tetragonal intermetallic U₂W (I4/mmm, No. 139) by DFT-PBEsol -> DOS near EF (about ±0.4 eV) 2.077 states/eV per atom
hexagonal titanium iridium germanide (Ti₆IrGe₂) (P6̄2m, No. 189), neutral Ge-on-Ti antisite (14-fold site), 27-atom supercell by r2SCAN+D3(BJ) -> DOS near EF (about ±0.4 eV) 0.845 states/eV per atom
BaAuIn2Si (I4mm), neutral Si-on-Au antisite, 25-atom cell by DFT-PBEsol -> DOS near EF (about ±0.4 eV) 0.338 states/eV per atom
tetragonal intermetallic Y₂Pt₃AuAl₄ (P4̄m2, No. 115) by DFT-r2SCAN -> DOS near EF (about ±0.4 eV) 0.550 states/eV per atom
IrAl3 (P63/mmc), Ga substituting for Al (11-fold site), 1.85% Ga by DFT-r2SCAN -> DOS near EF (about ±0.4 eV) 0.191 states/eV per atom
hexagonal intermetallic Mg₄IrPtSn₂ (P6̄m2, No. 187), Mn replacing Ir, 1-in-4 replacement by r2SCAN+rVV10 -> DOS near EF (about ±0.4 eV) 0.273 states/eV per atom, spin polarisation of the electronic states near the Fermi level -25.72 %, largest atomic spin magnetic moment 3.493 Bohr magnetons
tetragonal intermetallic MnAu₇ (I4/mmm, No. 139) by DFT-r2SCAN -> DOS near EF (about ±0.4 eV) 0.328 states/eV per atom, largest atomic spin magnetic moment 4.316 Bohr magnetons
Pt3AgZn2 (P4/mmm), neutral Ag-on-Pt antisite (next to 4 Pt and 8 Zn), 24-atom cell by AM05 -> DOS near EF (about ±0.4 eV) 0.282 states/eV per atom
trigonal vanadium tantalum carbide (VTaC₂) (P3, No. 143) by DFT-HSE06 -> DOS near EF (about ±0.4 eV) 0.344 states/eV per atom
tetragonal Sc₄CNO₂ (I4/mmm, No. 139), Bi replacing Sc (next to 1 C, 1 N and 4 O), 1-in-16 replacement by optB88-vdW -> DOS near EF (about ±0.4 eV) 0.251 states/eV per atom
LTO La₂NiO₄ by DFT-r2SCAN -> DOS near EF (about ±0.4 eV) 0.212 states/eV per atom, spin polarisation of the electronic states near the Fermi level -66.81 %, largest atomic spin magnetic moment 1.520 Bohr magnetons; vs observed: ordered moment 1.7 μB (for Ni, roughly, by neutron diffraction)
monoclinic La₂Co₂Pb₃GeSi₂ (C2, No. 5) by DFT-r2SCAN -> DOS near EF (about ±0.4 eV) 0.395 states/eV per atom, Hill shear modulus 41.47 GPa, modulus of elasticity (Hill average) 105.9 GPa, ΔE_mix vs. I4mm LaCoGe₂Si and I4mm LaCoPb₂Si 24.5 meV/atom, polycrystalline Poisson's ratio ν (Hill average) 0.277, longitudinal sound velocity vl (polycrystalline) 3.922 km/s
monoclinic intermetallic Ba₂Sr₃Ca₄ (C2/m, No. 12), neutral Ba interstitial, 36-atom supercell by optPBE-vdW -> DOS near EF (about ±0.4 eV) 1.461 states/eV per atom
monoclinic intermetallic CaAg₆Al₆ (C2/m, No. 12), In replacing Ag (site 3 of 3), 1-in-12 replacement by DFT-PBEsol -> DOS near EF (about ±0.4 eV) 0.301 states/eV per atom
tetragonal hafnium nitride (Hf₄N₅) (I4/m, No. 87) by DFT-r2SCAN -> DOS near EF (about ±0.4 eV) 0.176 states/eV per atom
rhombohedral intermetallic Fe₃Ga₂ (R3̄m, No. 166) by DFT-r2SCAN (remark: doubtful: the run may have ended in a false, metastable or unconverged electronic or spin state) -> DOS near EF (about ±0.4 eV) 0.530 states/eV per atom, spin polarisation of the electronic states near the Fermi level -46.17 %, largest atomic spin magnetic moment 2.709 Bohr magnetons